DFT results

Q: What does DFT (r2SCAN) give for TiPd2TlO5 in Cmmm, #65 (remark: the magnetic order is undecided)?
A: The net magnetic moment μ is 0.01 Bohr magnetons per atom.

Q: What does DFT (r2SCAN) give for AlRhZrO5 in P21/c?
A: The net magnetic moment μ is 0.00 Bohr magnetons per atom.

Q: What does DFT (r2SCAN) give for La5Ir3 in R-3m (remark: the magnetic order is undecided)?
A: The net magnetic moment μ is 0.08 Bohr magnetons per atom.

Task: estimate the r2SCAN+rVV10 result for Hg2Cu2O5 in I41/a, #88.
Answer: net magnetic moment μ 0.00 Bohr magnetons per atom

Task: estimate the DFT (r2SCAN) result for CrMo2Si2 in P4/mbm, #127.
Answer: net magnetic moment μ 0.00 Bohr magnetons per atom

Q: What does r2SCAN+rVV10 give for GaNiSbS4 in P2/m, #10?
A: The net magnetic moment μ is 0.00 Bohr magnetons per atom.

Measurements on GaFeMn2 (tetragonal Heusler (D0_22-type), I4/mmm) find a saturation moment per atom of 0.1775 μB (5 K, magnetometry).
Q: What does DFT (r2SCAN) give for GaFeMn2 in P4/mmm, #123?
A: The net magnetic moment μ is 0.00 Bohr magnetons per atom.

Q: What does DFT (r2SCAN) give for Tc2ZnSi3 in C2?
A: The net magnetic moment μ is 0.00 Bohr magnetons per atom.